| Formula | Space group | Case | Functional | Remark | Result |
|---|---|---|---|---|---|
| Pt15MoS16 | C2/m | - | DFT (r2SCAN) | - | shear modulus 50 GPa; Young's modulus 134 GPa |
| CuAl3O6 | Cm | - | hybrid DFT (HSE06) | - | theoretical least direct gap 2.74 eV |
| Y5Ni10Ir2 | Imm2 | interstitial He | DFT (r2SCAN) | - | change of the cell's net moment with one He atom added 0.00 μB |
| Na2HgGeO4 | Pmn2_1 | - | DD-RSH-CAM with spin-orbit coupling | - | theoretical band gap 4.50 eV |
| CsGdI4 | Pbcm | - | a calculation of Ce³⁺'s light (PBEsol ΔSCF and a learned potential's force constants) | - | width of each of Ce³⁺'s two emission bands at 300 K 176 meV |
| Sr16Ca7HfGeW7O48 | P1 | - | r2SCANh | - | magnetic moment 0.00 μB/atom |
| Ta8Zn3 | C2/m | (001) slab | DFT (r2SCAN) | on (001), next to Zn | barrier to splitting gaseous H2O in r2SCAN 0.44 eV; barrier to splitting adsorbed H2O in r2SCAN 0.84 eV; transition-state energy for splitting H2O in r2SCAN 0.44 eV; energy of H2O's fragments side by side in r2SCAN -0.86 eV |
| SrTa2O6 | Pbcn | (310) slab | DFT (r2SCAN) | - | surface energy 1.15 J/m2 |
| monoclinic Cu2GeS3 | Cc | - | r2SCAN+rVV10 | - | magnetic moment 0.00 μB/atom |
| Cs2In2Al | Immm | - | r2SCAN+rVV10 | - | volume 37.2 Å³/atom |
| Cs2Ti9Pb5Bi6 | R-3m | - | r2SCAN+rVV10 | - | density 8.36 g/cm³; energy above competing phases 11 meV/atom; cohesive energy 3.78 eV/atom; states at Fermi level 0.51 per eV per atom |
| Nd2MoTe4O14 | P-1 | - | DFT (r2SCAN) | 4f levels left out | theoretical band gap 3.58 eV |
| ZrMo3O8 | P3m1 | (11-20) slab | DFT (r2SCAN) | - | ionization potential 4.99 eV |
| SrCu2Si2 | I4/mmm | (101) slab | DFT (r2SCAN) | - | work function 2.30 eV |
| Rb8PbSn3Te12 | C2 | - | HSE06+D3 | - | volume 36.2 Å³/atom |
| Li3Ta8Ir8Al3Sn5 | Pmm2 | - | DFT (r2SCAN) | - | formation energy -0.68 eV/atom |
| Cs4Mg3As2S2 | Cccm | - | HSE06+D3 | - | volume 30.2 Å³/atom |
| Sc2Ti3Si4 | Pnma | - | DFT (LDA) | - | magnetic moment 0.00 μB/atom |
| laitakarite (Bi4Se2S) | - | - | r2SCAN+rVV10 | - | magnetic moment 0.00 μB/atom |
| Pt3Ge2 | Pnma | - | DFT (LDA) | - | magnetic moment 0.00 μB/atom |
| Au18Al17AsS36 | P-3m1 | - | B3LYP | - | theoretical band gap 2.75 eV |
| MgSi2O5 | Pnna | - | hybrid DFT (HSE06) | - | theoretical band gap 6.83 eV |
| RbV16S4 | Cmmm | - | DFT (r2SCAN) | - | density 5.19 g/cm³; energy above competing phases 53 meV/atom; cohesive energy 4.63 eV/atom; states at Fermi level 0.84 per eV per atom |
| Mg3Si4O11 | Pmma | - | DFT (r2SCAN) | - | volume 11.8 Å³/atom |
| ordered Sn0.125Ge0.75Si0.125 | P-42m | - | r2SCAN+rVV10 | - | bulk modulus 71 GPa |
| Tl2ZnO4 | Fd-3m | (310) slab | DFT (r2SCAN) | - | surface energy 0.81 J/m2 |
| CuAl5O8 | F-43m | - | the study of doping limits (r2SCAN, against HSE06's band edges) | - | p-type doping limit above the valence-band top -0.15 eV; n-type doping limit below the conduction-band bottom 4.14 eV |
| Hf3Nb2Sb3 | P4/nmm | - | DFT (r2SCAN) | - | bulk modulus 121 GPa |
| LuIr4B4 | P4_2/n | (100) slab | RPBE | - | adsorption energy of C by RPBE 2.51 eV |
| Ti2NbO3 | P4/mmm | - | DFT (r2SCAN) | - | density 5.65 g/cm³; energy above competing phases 100 meV/atom; cohesive energy 6.59 eV/atom; states at Fermi level 0.57 per eV per atom |
| ordered Hf0.5Zr0.5NiGe | P-4m2 | - | DFT (r2SCAN) | - | bulk modulus 153 GPa |
| MgSiTeO6 | P312 | - | DFT (r2SCAN) | - | shear modulus 89 GPa; Young's modulus 222 GPa |